Simulation summary

crystal & space group & case & functional & result & experiment \\
\hline
AlY2Mg & P4/mmm & - & r2SCAN & unit-cell parameter a 5.205 Å; c 3.717 Å & - \\
Al4Mo & Cm & germanium dopant on an aluminum site (GeAl) (site 1 of 7), 1/24 substitution & r2SCAN & unit-cell parameter a 5.230 Å; lattice parameter b 17.66 Å; c 5.208 Å; avg. dopant–NN distance (13 neighbors) 2.908 Å; per-atom volume change ΔV/V0 -0.190 % & - \\
Pt2Cu & P3m1 & Mn substituting for Cu (next to 3 Cu and 9 Pt), 1 in 12 & r2SCAN & unit-cell parameter a 5.453 Å; c 6.663 Å; avg. dopant–NN distance (12 neighbors) 2.743 Å; per-atom volume change ΔV/V0 0.516 % & - \\
KTlCl4 & I41/a & - & HSE06 & unit-cell parameter a 7.019 Å; c 15.69 Å; mass density 3.310 g/cm3; mean nearest-neighbour (NN) spacing 2.580 Å; shortest interatomic distance 2.446 Å & a = 6.892, c = 15.327 Å (diffraction) \\